As1 Ba1 O6 V1 [P312], (112̄0) face, 10.0 Å film / HSE06 hybrid DFT / ionization energy 8.4 eV
yttrium tantalum germanide (YTaGe) [P4/nmm], (100) face, 8.0 Å film / SevenNet-0 (machine-learned potential) / surface energy 1.4 J/m2
yttrium boride (YB₆) [Pm3̄m], tantalum substitutional on yttrium, 1 in 4 / vdW-DF3-opt2 (remark: doubtful: it includes the strain energy of another functional's geometry) / substitution energy 4.5 eV
β1-Cu₃Al [Fm3̄m], bismuth substitutional on aluminum, 25% Bi / OFR2 (remark: doubtful) / density of states within about 0.4 eV of the Fermi level 0.309 states/eV per atom
Ta₁₁W intermetallic [Cmmm], (010) face, 13.9 Å film / r2SCAN meta-GGA / mean distance to the nearest neighbour 2.782 Å / distance between the film's outermost nuclei 11.54 Å / shortest distance between two atoms 2.728 Å
strontium bismuth oxide (SrBiO₃) [R3̄] / r2SCAN meta-GGA / elastic constant C44 27.27 GPa / Poisson's ratio (Hill average) 0.349 / longitudinal speed of sound in a polycrystal 4.759 km/s / transverse speed of sound in a polycrystal 2.292 km/s / elastic Debye temperature 306.1 K
Bi1 Si1 Te3, neutral tellurium on the bismuth site in a sheet, 30-atom cell / r²SCAN+D4 / work function 4.2 eV
Br6 K2 Te1 [P2₁/c], chlorine substitutional on bromine (site 1 of 3), 8.33% Cl / sX-LDA / theoretical widest gap near the Fermi level 2.841 eV / theoretical gap between filled and empty levels 2.841 eV; vs measured: undoped Br6 K2 Te1 (P21/c): optical gap = 2.17 eV (optical)
Ti3MoN2 [C2/m], (110) surface, 11.3 Å film / rev-vdW-DF2 / density of states within about 0.2 eV of the Fermi level 0.731 states/eV per atom
SrCaPd₂Ag₂ intermetallic [Imm2] / DFT (PBEsol) / bulk modulus 82 GPa
body-centered cubic V, substitutional titanium impurity, 3.12% Ti / DFT (PBEsol) / density of states within about 0.4 eV of the Fermi level 1.611 states/eV per atom
C1 I2 Y2 [P3̄m1], isolated sheet, 3 layers / rVV10 / cleavage energy 0.3 J/m2
YCoRhB2C [I-4m2] / DFT (PBEsol) / energy of mixing from YRh2B2C and YCo2B2C in the I4/mmm structure 3.514 meV/atom
CuAuSn intermetallic [F4̄3m] / optB86b-vdW / density of states within about 0.2 eV of the Fermi level 0.348 states/eV per atom / mean Fermi velocity 11.81 10⁵ m/s
Ru₂PtNiAl₄ intermetallic [P4mm], indium substitutional on ruthenium (14-fold site), 1 in 8 / r2SCAN meta-GGA / lattice constant a 3.042 Å / lattice constant c 11.61 Å / mean distance from the doped site to its 14 nearest neighbours 2.853 Å / change in volume per atom 2.011 %
C1 Ge15 [P1], neutral germanium monovacancy (site 2 of 15), 32-atom cell / SOGGA11 / density of states within about 0.4 eV of the Fermi level 0.200 states/eV per atom
Cd2 Se3 Te1 Zn2 [R3m] / DFT (PBEsol) / formation energy -0.5 eV/atom
YAgAl intermetallic [P6̄m2], (112̄0) face, 4.6 Å film / r²SCAN+D3(BJ)-ATM (remark: doubtful: the cells may differ in a second way, such as a distortion that only some of them made, so their differences needn't come from the stated change) / density of states within about 0.2 eV of the Fermi level 0.861 states/eV per atom
LiNbFeSn intermetallic [F4̄3m], cobalt substitutional on iron, 1 in 8 / r²SCAN+rVV10 (remark: doubtful) / net spin moment of the cell 0.333 μB / largest spin moment on one atom 1.424 μB
Ta₇Rh₆ intermetallic [R3̄m], (101̄1) face, 13.3 Å film / DFT (PBEsol) / work function 4.4 eV
Cd6HgS5Se2 [R3m], neutral Se vacancy (next to 1 Cd and 3 Hg), 42-atom cell, from the pure elements / r2SCAN meta-GGA / formation energy 1.6 eV
strontium iridium nickel antimonide (SrIrNiSb₂) [P4/nmm] / DFT (PBEsol) (remark: without LO-TO splitting) / highest zone-center phonon frequency 218 cm-1
SrFeCr2O8 [P-3], Cl substituting for O (1-fold site), 1 in 24 / DFT (PBEsol) (remark: doubtful) / substitution energy 1.0 eV
MgZr₂In intermetallic [P4/mmm] / HSE06 hybrid DFT / theoretical band gap 0.0 eV